LiNbO3-type ZnSnO3 (space group R3c) by DFT-r2SCAN (remark: doubtful: two programs disagree under PBEsol) => lattice constant c 14.02 Å; vs measured: a = 5.262, c = 14.003 Å (powder)
LaScPd2 (space group P4/mmm) by DFT-r2SCAN (remark: doubtful) => lattice constant c 7.290 Å
Ga4AsPSb2 (space group I-4), +0.5% uniaxial strain along [100] by DFT-HSE06 => lattice constant c 11.63 Å, density 5.206 g/cm³, mean distance to the nearest neighbour 2.467 Å, shortest distance from Ga to its first shell of neighbours 2.395 Å, longest distance from Ga to its first shell of neighbours 2.649 Å, mean transverse strain -0.147 %
NaIrF6 (space group R-3), +3% uniaxial strain along [1-100] by DFT-r2SCAN (remark: doubtful: two programs disagree under PBEsol) => lattice constant c 14.75 Å, mean transverse strain -0.349 %; vs measured: unstrained NaIrF6 (R-3): a = 5.37, c = 14.7 Å (powder XRD)
CuAl2-type NiTa$_{2}$ (space group I4/mcm, no. 140), -1% biaxial strain in the (100) plane by DFT-r2SCAN => lattice constant c 4.794 Å, density 15.23 g/cm³, mean distance to the nearest neighbour 2.539 Å, shortest distance from Ta to its first shell of neighbours 2.610 Å, longest distance from Ta to its first shell of neighbours 3.319 Å, strain normal to the (100) plane 0.924 %; vs measured: unstrained NiTa2 (I4/mcm): a = 6.216, c = 4.872 Å (diffraction)
H2SO4 (space group C2/c), at 6 GPa by r2SCAN+D3(BJ) (remark: doubtful) => lattice constant c 8.288 Å, change in volume -18.21 %; vs measured: H2SO4 (C2/c): a = 8.181, b = 4.696, c = 8.563 Å (113 K, diffraction, on the paper's own axes)
anatase TiO2 (space group I41/amd), +0.75% uniaxial strain along [100] by DFT-r2SCAN => lattice constant c 9.543 Å, density 3.871 g/cm³, mean distance to the nearest neighbour 1.935 Å, shortest distance from Ti to its first shell of neighbours 1.930 Å, longest distance from Ti to its first shell of neighbours 1.992 Å, mean transverse strain -0.284 %; vs measured: unstrained TiO2 (anatase, I41/amd): a = 3.785, c = 9.513 Å (powder, diffraction database), density 3.87 g/cm³ (specific gravity)
ordered AlAs$_{0.4}$Sb$_{0.6}$ (space group R$\bar{3}$m, no. 166), -2% biaxial strain in the (11-20) plane by DFT-r2SCAN => lattice constant c 48.81 Å, density 5.171 g/cm³, mean distance to the nearest neighbour 2.672 Å, shortest distance from Sb to its first shell of neighbours 2.785 Å, longest distance from Sb to its first shell of neighbours 2.889 Å, strain normal to the (11-20) plane 2.022 %
Cu2O3 (space group Fdd2) by DFT-r2SCAN (remark: doubtful: two programs disagree under PBEsol) => lattice constant c 3.447 Å
GaVO$_{4}$ (gallium vanadate) (space group I$\bar{4}$, no. 82) by DFT-HSE06 => lattice constant c 8.058 Å, density 2.458 g/cm³, mean distance to the nearest neighbour 1.712 Å, shortest distance from V to its first shell of neighbours 1.691 Å, longest distance from V to its first shell of neighbours 1.691 Å
ilmenite-type LN (space group R$\bar{3}$, no. 148), +2% biaxial strain in the (11-20) plane by DFT-HSE06 => lattice constant c 14.58 Å, density 4.284 g/cm³, mean distance to the nearest neighbour 1.923 Å, shortest distance from O to its first shell of neighbours 1.867 Å, longest distance from O to its first shell of neighbours 2.354 Å, strain normal to the (11-20) plane -1.158 %; vs measured: unstrained LiNbO3 (R-3): a = 5.212, c = 14.356 Å (powder, Powder X-ray Rietveld refinement); unstrained LiNbO3 (R3c): density 4.61 g/cm³
IrLaAs (space group I4$_{1}$md, no. 109), +1% biaxial strain in the (100) plane by DFT-r2SCAN => lattice constant c 15.08 Å, density 10.07 g/cm³, mean distance to the nearest neighbour 2.717 Å, shortest distance from As to its first shell of neighbours 2.457 Å, longest distance from As to its first shell of neighbours 2.485 Å, strain normal to the (100) plane -1.186 %
Nb$_{2}$Si$_{3}$C$_{5}$ (space group R3m, no. 160) by DFT-r2SCAN (remark: doubtful: two programs disagree under PBEsol) => lattice constant c 40.63 Å
Ti$_{2}$PbSnO$_{6}$ (space group I4mm, no. 107) by DFT-r2SCAN (remark: doubtful: two programs disagree under PBEsol) => lattice constant c 9.155 Å
4H-silicon carbide, +0.5% biaxial strain in the (10-10) plane by DFT-r2SCAN => lattice constant c 10.12 Å, density 3.197 g/cm³, mean distance to the nearest neighbour 1.886 Å, shortest distance from C to its first shell of neighbours 1.885 Å, longest distance from C to its first shell of neighbours 1.902 Å, strain normal to the (10-10) plane -0.145 %; vs measured: unstrained SiC (4-layer polytype, P63mc): density 3.21 g/cm³ (ceramic, sintered, mixed 4H/6H, powder with 0.6 wt% O); unstrained SiC (4H, P63mc): a = 3.073, c = 10.115 Å
TiVGe (space group I4/mmm), +0.5% uniaxial strain along [100] by DFT-r2SCAN => lattice constant c 13.91 Å, density 6.335 g/cm³, mean distance to the nearest neighbour 2.580 Å, shortest distance from Ge to its first shell of neighbours 2.597 Å, longest distance from Ge to its first shell of neighbours 2.633 Å, mean transverse strain -0.221 %